| formula | space group | case | lab value | method | remark | result |
|---|---|---|---|---|---|---|
| MnVP2 | P-3m1 | - | - | DFT-PBEsol | - | average volume per atom 12.4 Å³ per atom |
| MgHg2S2Se | #156 | - | - | DFT (LDA) | - | average volume per atom 24.8 Å³ per atom |
| BaPbHf2O6 | I4mm | - | - | mBJ | - | average electron effective mass 0.51 m₀ |
| NbRu2Al | #123 | - | - | PET-OMAD-S (machine-learned potential) | - | compression modulus 222 GPa |
| LiNiO6Cl | P312 | -1% biaxial strain in the (11-20) plane | - | PET-MAD-S 1.6 (machine-learned potential) | - | average volume per atom 9.3 Å³ per atom |
| HfZr2TiN4 | #25 | (001) in-plane biaxial strain of +2% | - | PET-MAD-S 1.6 (machine-learned potential) | - | average volume per atom 11.7 Å³ per atom |
| TiAl (titanium aluminide) | #187 | +1.6% biaxial strain parallel to (11-20), zero out-of-plane strain | - | DFT-PBE | - | ⟨d_NN⟩ 2.880 Å; shortest Ti–neighbor distance in the first coordination shell 2.880 Å; d_max from Ti to its first coordination shell 2.915 Å |
| epsilon-gallium telluride | - | - | GaTe (C2/m): formation enthalpy -78 kJ/mol (298 K, calorimetry) | rev-vdW-DF2 | - | formation enthalpy -0.32 eV atom⁻¹ |
| PbAl2HfO6 | #121 | - | - | DFT-r2SCAN | - | average volume per atom 10.3 Å³ per atom |
| LaRhSi3 | #107 | applied [100]–[001] shear of +2.4% | - | DFT-PBEsol | without LO-TO splitting | maximum zone-center phonon frequency (no LO-TO splitting) 370 cm-1 |
| Ruddlesden–Popper Sr3Co2O5Cl2 | - | (001) in-plane biaxial strain of -1% | unstrained Sr3Co2O5Cl2 (I4/mmm): volume 15.06 Å³/atom (diffraction) | MACE-MPA-0 (machine-learned potential) | - | average volume per atom 16.5 Å³ per atom |
| Cu2CoSnSe4 (copper cobalt tin selenide) | #5 | (001) in-plane biaxial strain of +3% | - | DFT-r2SCAN | - | magnetic moment per atom 0.00 μB/atom |
| Ag3Au3Sb2 | #160 | - | - | PET-OMat-S (machine-learned potential) | - | average volume per atom 20.1 Å³ per atom |
| FePd3 | #123 | - | - | PET-OMat-S (machine-learned potential) | not the ground state | second-order elastic constant C44 81.38 GPa; isotropic Poisson ratio (VRH) 0.307; polycrystalline longitudinal sound velocity 4.354 km s⁻¹; transverse wave speed c_T in a polycrystalline solid 2.300 km s⁻¹; Debye temperature from elastic wave velocities 313.3 K |
| LaB6 | Pm-3m | - | highest zone-centre phonon 1256 cm⁻¹ (single crystal, A1g mode, highest of the Raman-active modes, Raman scattering) | LAK | without LO-TO splitting | maximum zone-center phonon frequency (no LO-TO splitting) 1263 cm-1 |
| Mg4VN4 | P-43m | +1.2% biaxial strain in the (110) plane | - | LAK | - | magnetic moment per atom 0.11 μB/atom |
| KHP2O6 | R32 | - | - | DFT-PBEsol | doubtful | reciprocal of the direction-averaged inverse hole effective mass 1.429 m₀ |
| Ba2TiPbO6 | #38 | +1.5% biaxial strain parallel to (001), zero out-of-plane strain | - | DFT-r2SCAN | - | ⟨d_NN⟩ 2.143 Å; shortest Ti–neighbor distance in the first coordination shell 1.836 Å; d_max from Ti to its first coordination shell 1.955 Å |
| Al3PAsSb | #156 | - | - | PET-MAD-S 1.6 (machine-learned potential) | - | formation enthalpy -0.48 eV atom⁻¹ |
| Zr2CrN | #194 | - | - | RPBE | - | density of electronic states g(E) within roughly 0.2 eV on either side of the Fermi level 0.581 states/eV per atom; spin polarization near the Fermi level 6.27 %; highest spin magnetic moment among all atomic sites 2.611 μ_B |
| SnGe2SiO8 | #44 | at 12 GPa | - | DFT-r2SCAN | - | average volume per atom 9.2 Å³ per atom |
| TaOS | Cmmm | - | - | LAK | doubtful: it includes the strain energy of another functional's geometry | formation enthalpy -1.91 eV atom⁻¹ |
| Pt10Tl2AsP | #47 | under uniaxial strain of -0.8% in the [100] direction | - | revPBE | - | density of electronic states g(E) within roughly 0.4 eV on either side of the Fermi level 0.243 states/eV per atom |
| TiAl3N4 | #221 | - | - | DFT-PBE | - | average volume per atom 8.9 Å³ per atom |
| fcc gold | - | - | volume 16.88 Å³/atom (293 K, diffraction) | DFT-PBE | - | average volume per atom 17.9 Å³ per atom |
| MnFe2Pt4Ni5 | Pmmm | - | - | LAK | - | density of electronic states g(E) within roughly 0.4 eV on either side of the Fermi level 0.446 states/eV per atom; spin polarization near the Fermi level -35.55 %; highest spin magnetic moment among all atomic sites 3.855 μ_B |
| CdZnTe2 | #156 | - | - | PBE+U | - | average volume per atom 32.7 Å³ per atom |
| MoReS2Se2 | - | 2D slab, in-plane uniaxial ε = +3%, ⊥ shortest lattice translation | - | DFT-PBEsol | - | a 3.124 Å; unit-cell parameter b 5.715 Å; ⟨d_NN⟩ 2.425 Å; thickness between the outermost atoms 3.400 Å; shortest S–neighbor distance in the first coordination shell 2.367 Å; d_max from S to its first coordination shell 2.476 Å |
| Li2CdSiTe4 | #82 | applied [100]–[001] shear of +2.25% | - | DFT-PBEsol | doubtful: it includes the strain energy of another functional's geometry | E(ε) − E(0) 0.714 meV/atom |
| CdZn3STe3 | #6 | (001) in-plane biaxial strain of -1% | - | PET-OMat-S (machine-learned potential) | - | average volume per atom 28.3 Å³ per atom |
| GaSe (gallium selenide) | - | 2D slab | - | DFT-PBE | - | average in-plane Young's modulus of the sheet 65.93 N/m |
| MgCd3SSe3 | #160 | applied [1-100]–[11-20] shear of +3.6% | - | DFT-PBEsol | - | ⟨d_NN⟩ 2.568 Å; shortest S–neighbor distance in the first coordination shell 2.527 Å; d_max from S to its first coordination shell 2.570 Å |